Simulation summary

Ba2WO5 (Pnma, #62), ε_[100] = +3.6%, uniaxial
functional: CHGNet 0.3.0+D3(BJ) (machine-learned potential)
atomic volume: 15.9 Å3/atom

B2PAs (P-4m2, #115), ε_[100] = -3.6%, uniaxial
functional: rMS-RPBEl
atomic volume: 12.5 Å3/atom

zinc-blende BeS (F-43m), +2% biaxial strain in the (110) plane
functional: HSE
atomic volume: 14.7 Å3/atom

W2MoSi (Ama2, #40)
functional: HSEsol
atomic volume: 14.4 Å3/atom

TiNi2Ge (P63/mmc)
functional: DFT-LDA
atomic volume: 12.5 Å3/atom

HfIr2B2 (I4/mmm, #139)
functional: MACE-MPA-0 (machine-learned potential)
atomic volume: 12.2 Å3/atom

Rb2FeRuO6 (R3m, #160)
functional: HSE
atomic volume: 14.8 Å3/atom

hafnium germanate (HfGeO4) (I41/a, #88), ε_[100] = -1.2%, uniaxial
functional: r²SCAN
atomic volume: 10.3 Å3/atom
observed: unstrained HfGeO4 (I41/a): volume = 10.34 Å³/atom (diffraction)

CoAl4 (I4/mmm, #139)
functional: MS1
atomic volume: 14.4 Å3/atom

CsRb2Au3Br6 (C2/m, #12)
functional: r²SCAN
atomic volume: 52.2 Å3/atom

AlBNP (Pmm2, #25), (010) plane strained biaxially by -2%
functional: r2SCAN+D4
atomic volume: 10.8 Å3/atom

VRuCoSi3 (R3m, #160), at a pressure of 6 GPa
functional: GGA-PBEsol
atomic volume: 13.4 Å3/atom

VRu2Zn (P4/mmm, #123), at a pressure of 8 GPa
functional: HSE
atomic volume: 12.8 Å3/atom

MgPb5SSe5 (P2/m, #10), (001) plane strained biaxially by +1.5%
functional: r²SCAN
atomic volume: 28.0 Å3/atom

AlB2-type ScB2 (P6/mmm), +1.5% uniaxial strain along [0001]
functional: HSE
atomic volume: 10.1 Å3/atom
observed: unstrained ScB2 (P6/mmm): volume = 10.08 Å³/atom (diffraction)

ScCo2Si2 (I4/mmm)
functional: SevenNet-0 (machine-learned potential)
atomic volume: 13.7 Å3/atom

Mg3ZnO4 (P-6m2), -0.75% biaxial strain in the (0001) plane
functional: PET-OMat-S (machine-learned potential)
atomic volume: 11.4 Å3/atom

PtIrCu2 (Fm-3m)
functional: TM
atomic volume: 12.9 Å3/atom

In2Ga3As4Sb (Cm, #8)
functional: GGA-PBEsol
atomic volume: 25.9 Å3/atom

Cd4S3Se (Cm)
functional: r²SCAN
atomic volume: 26.2 Å3/atom

TeBr3 (Cm, #8), at a pressure of 1.5 GPa
functional: optB88-vdW
atomic volume: 32.0 Å3/atom

titanium aluminium carbide 312 MAX phase
functional: GGA-PBEsol
atomic volume: 12.4 Å3/atom

TiCoGe2Si2 (R3m, #160)
functional: r2SCAN+rVV10
atomic volume: 15.2 Å3/atom

Rh2Ga2Ge (P-3m1)
functional: HSE
atomic volume: 15.4 Å3/atom

InCuSb2 (Cmmm)
functional: r²SCAN
atomic volume: 25.1 Å3/atom

InAl5P3N3 (P3m1, #156)
functional: r²SCAN
atomic volume: 16.0 Å3/atom

LiSr2AgAs2 (P-6m2, #187)
functional: GGA-PBEsol
atomic volume: 23.6 Å3/atom

TaNbRu3 (Cmcm)
functional: HSE
atomic volume: 15.5 Å3/atom

SrCaRu2SiGe (P4mm, #99)
functional: PET-OMAD-S (machine-learned potential)
atomic volume: 20.9 Å3/atom

Ca4IrRhAg2N2 (I4/mmm, #139)
functional: DFT-LDA
atomic volume: 17.9 Å3/atom

CsBaBr3 (I4/mcm, #140)
functional: GGA-PBEsol
atomic volume: 44.2 Å3/atom

PtPd5 (P-6m2, #187)
functional: PET-OMat-S (machine-learned potential)
atomic volume: 15.4 Å3/atom